MnAl2Ge, slab cut parallel to the (001) plane, about 8 Å thick (on the ordered crystal's own axes) by r²SCAN (remark: doubtful) => DOS spin polarization near E_F 51.33 %
Ga2GeO5 (#58), Nb_Ge, 1 in 4 by GGA-PBEsol (remark: doubtful: differences from other cells or methods may come from unequal k-meshes, smearings or other settings) => maximum site-projected spin moment 0.073 Bohr magnetons
Ca2MgNi4Sb3 (P-4m2), In substituting for Mg, 1 in 4 by GGA-PBEsol => DOS near E_F (about ±0.4 eV) 0.584 states/eV per atom
Ti4AlSiN2 (#187), neutral N_Si, 32-atom cell, from the pure elements by r²SCAN => E_form 0.91 eV
Cu2CdSiS3Se (#8), (010)-oriented surface, 11.6 Å film by HISS => EA 3.86 eV
LaTaN2O (#57), (010)-oriented surface, 5.6 Å film by r²SCAN => EA 2.04 eV
MnNiSn (F-43m), (110) surface, 6.1 Å film by r²SCAN => total magnetic moment per atom 1.49 μ_B/atom
InGaSTe (P-6m2), As substituting for Te, 1 in 8 by PBE0 (remark: doubtful) => net μ_spin per cell 0.000 Bohr magnetons, maximum site-projected spin moment 0.100 Bohr magnetons
TiNbCN (#12) by MACE-MPA-0 (machine-learned potential) => VRH shear modulus G 157.5 GPa, isotropic Young's modulus in the Voigt–Reuss–Hill (VRH) scheme 399.3 GPa, isotropic Poisson ratio (VRH) 0.268, polycrystalline longitudinal sound velocity 8.681 km s⁻¹, transverse wave speed c_T in a polycrystalline solid 4.887 km s⁻¹, elastic Debye temperature θ_D 739.2 K; vs experimental value: TiNbCN (alloy, Fm-3m): Young's modulus 460 GPa (sound velocity), Poisson's ratio 0.22 (sound velocity)
K2SrZn2S4 (C2/m) by HSE => shortest interatomic distance 2.282 Å
MnCrPt6 (#123) by GGA-PBEsol => DOS near E_F (about ±0.4 eV) 1.012 states/eV per atom, DOS spin polarization near E_F 52.04 %, maximum site-projected spin moment 3.696 Bohr magnetons, atomic orbital magnetic moment (most magnetic element) 0.048 Bohr magnetons, alloy formation enthalpy from the Pm-3m parent compounds MnPt3 and CrPt3 6.220 meV/atom
InNiBi (#216), (110)-oriented surface, 6.7 Å film by optPBE-vdW => vacuum work function 4.48 eV
barium digermanide (BaGe2) (#65) by r²SCAN => computed E_g 0.00 eV; vs experimental value: BaGe2 (orthorhombic, Pnma): band gap 1.0 eV
CaRhSb2 (#129), (101)-oriented surface, 7.9 Å film by WC (remark: doubtful: it includes the strain energy of another functional's geometry) => specific surface energy 0.66 J/m^2
MnFe8Pt3 (#10), Au_Pt (next to 11 Fe and 1 Mn), 1 in 6 by HSE (remark: not the ground state; doubtful: it includes the strain energy of another functional's geometry) => substitution energy 0.50 eV
TaW7 (#115) by GGA-PBEsol => V/N 16.2 Å³ per atom
Ti4AuZn (#123), (110)-oriented surface, 8.5 Å film by HSE => computed E_g 0.00 eV
Ba3Ti2InO9 (#164), neutral Ti_i, 30-atom cell by HSE => net μ_spin per cell 0.000 Bohr magnetons, maximum site-projected spin moment 0.000 Bohr magnetons
ZrNiBi (#63), atomically thin sheet, 1 layer by rVV10 => ΔH_f -0.29 eV/atom
HfSn4S6Se4 (#156), neutral V_S (site 3 of 6), 45-atom cell, from the pure elements by PET-OMAD-S+D3(BJ) (machine-learned potential) => E_form 1.96 eV
TaSiTe (#129), neutral V_Si, 24-atom cell, from the pure elements by LDA (remark: doubtful: it includes the strain energy of another functional's geometry) => E_form 3.19 eV
Ga5AlAsSb5 (#6), Ge_Ga (site 5 of 5), 1 in 20 by r2SCAN+SOC (remark: doubtful: it includes the strain energy of another functional's geometry) => substitution energy 1.11 eV
TiCoNiCu (#47), Fe_Cu, 1 in 8 by GGA-PBEsol => DOS near E_F (about ±0.4 eV) 0.456 states/eV per atom, DOS spin polarization near E_F -27.93 %, net μ_spin per cell 1.785 Bohr magnetons, maximum site-projected spin moment 1.527 Bohr magnetons
Pb6S2TeSe3 (#5) by PET-MAD-S 1.6 (machine-learned potential) => V/N 29.6 Å³ per atom